Calculated properties

Within LDA, Na2PtO2 [Immm] (+2.4% biaxial strain in the (001) plane) is found to have an elastic strain energy of 9.203 meV atom⁻¹ and a mean biaxial stress (tension positive) of 4.669 GPa.
In4As3P [P-43m, no. 215] (+2.4% biaxial strain parallel to (001), zero out-of-plane strain) was studied in PET-OMat-S (machine-learned potential) (remark: without LO-TO splitting), where its top zone-centre optical mode equals 259 cm^-1.
Ge3Hf3N8 [Imm2, no. 44] was studied in HSE06@PBE, where its calculated direct band gap equals 2.028 eV.
Within PBE, LaNdCuO4 [I4mm] (-1.6% uniaxial strain along [110]) is found to have an a of 3.960 angstrom, a lattice parameter c of 12.35 angstrom, a ρ_calc of 7.047 g/cc, an average nearest-neighbour interatomic distance of 2.184 angstrom, a shortest center-to-vertex distance in the Cu coordination polyhedron of 1.980 angstrom and a d_max from Cu to its first coordination shell of 1.980 angstrom.
Within PBE, TaCo2Ag [Fm-3m, no. 225] (remark: without LO-TO splitting) is found to have a top zone-centre optical mode of 229 cm^-1.
HfNbTi2O8 [P422, no. 89] ((100)-plane biaxial strain: -1.6%) was studied in PBEsol, where its maximum atom-resolved spin moment equals 0.534 μB.
Hf3ZrO8 [P1] (+1.5% biaxial strain in the (001) plane) was studied in PBEsol, where its calculated band gap Eg equals 3.9 eV.
W2S3Se [P3m1, no. 156] (uniaxial [11-20] strain of +2%) was studied in PET-OMAD-S+D3(BJ) (machine-learned potential), where its volume per atom equals 17 Å³ per atom.
Within PBE, CuBiNb2O6 [Pmm2, no. 25] (remark: doubtful: it includes the strain energy of another functional's geometry) is found to have an E_f of -1.8 eV per atom.
Ca2Hg2CSe [P-6, no. 174] was studied in PET-OMat-S (machine-learned potential), where its E_f equals -0.1 eV per atom.
Ga2AlAs2Sb [P3m1] (+1% uniaxial strain along [11-20]) was studied in r2SCAN, where its calculated band gap Eg equals 0.2 eV.
Within MEAM (force field), PdNi3 [Cmmm, no. 65] (uniaxial [001] strain of -1%) is found to have a volume per atom of 12 Å³ per atom.
Within LDA (VWN), Sc2ZrAs2Se2 [Pmmm] is found to have a density of electronic states g(E) within roughly 0.2 eV on either side of the Fermi level of 0.378 states/eV per atom.
Within RPBE, NbTaC [R3m, no. 160] is found to have a density of electronic states g(E) within roughly 0.2 eV on either side of the Fermi level of 0.677 states/eV per atom and an average Fermi velocity of 3.541 10⁵ m/s.
Within MACE-MPA-0 (machine-learned potential), Pb2Ge2SeTe3 [Pmmm, no. 47] is found to have a softest optical mode frequency at q = 0 (negative if unstable) of -132.1 cm^-1.
Within PBE, Ir3Cu3Al2 [R-3m, no. 166] is found to have a density of electronic states g(E) within roughly 0.2 eV on either side of the Fermi level of 0.664 states/eV per atom.
alumina [R-3, no. 148] was studied in PBE0, where its calculated band gap Eg equals 8.5 eV. In the lab, Al2O3 (phase not stated) shows a band gap of 8.7 eV.
Cu4ICl3 [P-43m, no. 215] (-3% biaxial strain parallel to (111), zero out-of-plane strain) was studied in optB88-vdW, where its electron band mass equals 0.22 m₀.
PbGe2Si5 [R3m, no. 160] was studied in SevenNet-0 (machine-learned potential), where its softest optical mode frequency at q = 0 (negative if unstable) equals 30.35 cm^-1.
Within r2SCAN+D3(BJ), TaTi2SnSe8 [P2/m] (at 4 GPa) is found to have a volume per atom of 21 Å³ per atom.
α-AuTi3 [Pm-3m] was studied in revPBE, where its density of electronic states g(E) within roughly 0.2 eV on either side of the Fermi level equals 1.689 states/eV per atom, its isotropic shear modulus μ (Hill approximation) equals 29.16 GPa, its Young's modulus (Voigt–Reuss–Hill average) equals 81.19 GPa, its stiffness matrix element C11 equals 155.9 GPa, its stiffness matrix element C12 equals 110.1 GPa and its stiffness matrix element C44 equals 34.30 GPa.
Within PBE, CdO [Fm-3m] (+0.8% uniaxial strain along [110]) (remark: without LO-TO splitting) is found to have a top zone-centre optical mode of 243 cm^-1. Experiment gives unstrained CdO (rocksalt, Fm-3m) a highest zone-centre phonon of 262 cm⁻¹ (infrared measurements).
Within PBE, Zr3N2O3 [Cmcm, no. 63] ((001)-plane biaxial strain: +1.2%) (remark: doubtful) is found to have a hole conductivity effective mass (directional harmonic mean) of 1.007 m₀.
Within HSE06@PBE, BaSrHfSnO6 [Pmmm] (-1.6% uniaxial strain along [010]) is found to have a calculated direct band gap of 5.478 eV.
Within PBE, HfZrTi2O8 [Pmmm] (-2% biaxial strain in the (001) plane) (remark: doubtful) is found to have an electron band mass of 1.01 m₀.
MgAgZn2 [Fm-3m] was studied in PBEsol, where its ρ_calc equals 6.914 g/cc, its average nearest-neighbour interatomic distance equals 2.737 angstrom, its a equals 6.321 angstrom and its ⟨dNN⟩ (Ag site, 8-fold coordination) equals 2.737 angstrom.
SnCSi2O8 [C2] (at 6 GPa) was studied in PBE (remark: doubtful), where its hole conductivity effective mass (directional harmonic mean) equals 3.185 m₀.
Within PBE+D3(BJ), Hf2ZrSSe5 [P3m1, no. 156] ((0001)-plane biaxial strain: -0.8%) (remark: without LO-TO splitting) is found to have a top zone-centre optical mode of 319 cm^-1.
Within PBE, Mo2Cr2CN3 [P3m1, no. 156] ((10-10)-plane biaxial strain: +0.5%) (remark: doubtful) is found to have a lattice parameter c of 10.89 angstrom, a ρ_calc of 7.814 g/cc, an average nearest-neighbour interatomic distance of 2.087 angstrom, a shortest center-to-vertex distance in the C coordination polyhedron of 2.049 angstrom, a d_max from C to its first coordination shell of 2.180 angstrom and a strain perpendicular to the (10-10) plane of -0.283 %.
CaLaCr2O6 [Pc, no. 7] was studied in PBE+U, where its maximum atom-resolved spin moment equals 2.860 μB.
Within PET-OMAD-S (machine-learned potential), Al4P2AsSb [Cm, no. 8] is found to have a volume per atom of 23 Å³ per atom.
Within PBE, Pb2ZrTiO6 [Pmm2] is found to have a calculated direct band gap of 2.419 eV.